{"formula": "perovskite CrCaO3", "xc": "HSE06", "remark": "not the ground state", "largest single-site spin moment (m_max) [μ_B]": 1.807, "expt.": "ordered moment = 1.2 μB (perovskite, for Cr, quoted experimental value)"}
{"formula": "uranium oxyselenide (UOSe)", "sg": "P4/nmm", "xc": "PBEsol+U", "largest single-site spin moment (m_max) [μ_B]": 2.043, "expt.": "ordered moment = 2.2 μB (for U, 4.2 K)"}
{"formula": "orthorhombic YFeO3", "sg": "Pnma", "case": "(100) surface, 8.3 Å film", "xc": "HSE06", "remark": "doubtful: the run may have ended in a false, metastable or unconverged electronic or spin state", "largest single-site spin moment (m_max) [μ_B]": 3.945}
{"formula": "NaCoF3", "sg": "Cmcm", "case": "(110) surface, 11.4 Å film", "xc": "r2SCAN+rVV10", "largest single-site spin moment (m_max) [μ_B]": 2.692}
{"formula": "Bi2Mn2Ca", "sg": "P-3m1", "xc": "LDA", "largest single-site spin moment (m_max) [μ_B]": 4.487, "expt.": "ordered moment = 3.85 μB (trigonal CaAl2Si2-type, for Mn, neutron diffraction)"}
{"formula": "VMg4O5 (001)", "sg": "I4/m", "case": "4.2-Å-thick slab", "xc": "N12-SX", "remark": "not the ground state", "largest single-site spin moment (m_max) [μ_B]": 2.618}
{"formula": "MnTl2Cl2Br4", "sg": "I4/mmm", "xc": "TASK", "largest single-site spin moment (m_max) [μ_B]": 3.508}
{"formula": "HNiOCl", "sg": "R3m", "case": "(010) surface, 9.7 Å film", "xc": "HSE06", "remark": "doubtful: the result may have an error that comes from the set-up or the analysis", "largest single-site spin moment (m_max) [μ_B]": 1.710}
{"formula": "K2H6CoP2O8", "sg": "C2/m", "case": "neutral missing H atom (next to 1 P), periodic cell with 38 atoms", "xc": "r2SCAN", "largest single-site spin moment (m_max) [μ_B]": 2.671}
{"formula": "Fe2RbTe3", "sg": "C222_1", "xc": "r2SCAN", "largest single-site spin moment (m_max) [μ_B]": 3.231}
{"formula": "CuCd2MgO4", "sg": "Cmmm", "xc": "TPSS", "largest single-site spin moment (m_max) [μ_B]": 0.571}
{"formula": "VTlF2", "case": "(11-20) film, about 10 Å thick (on the ordered crystal's own axes), with Al for the outermost Tl", "xc": "HSE06", "largest single-site spin moment (m_max) [μ_B]": 2.421}
{"formula": "BiInRb2Br6", "sg": "R3", "case": "Rb-site Ba (site 1 of 2), 1 out of 6", "xc": "MVS", "largest single-site spin moment (m_max) [μ_B]": 0.480}
{"formula": "AgV2O6 (100)", "sg": "P-1", "case": "3.5-Å-thick slab", "xc": "HISS", "remark": "doubtful", "largest single-site spin moment (m_max) [μ_B]": 0.597}
{"formula": "cobalt(II) chromate (CoCrO4)", "sg": "Cmcm", "xc": "HSE12s", "largest single-site spin moment (m_max) [μ_B]": 2.735}
{"formula": "V2NiF12", "sg": "P-1", "case": "2D sheet, 1 layer thick", "xc": "LDA+U", "largest single-site spin moment (m_max) [μ_B]": 1.759}